Task: estimate the DFT (PBE) result for β-cristobalite SiO2 in Fd-3m, no. 227 (at 1.5 GPa).
Answer: mean atomic volume 17.1 Å^3/atom
Experimentally, SiO2 (Fd-3m) at ambient pressure has a volume of 15.04 Å³/atom (diffraction).

Q: What does DFT (PBEsol) give for V6PtPd in Pm-3, no. 200?
A: The mean atomic volume is 13.4 Å^3/atom.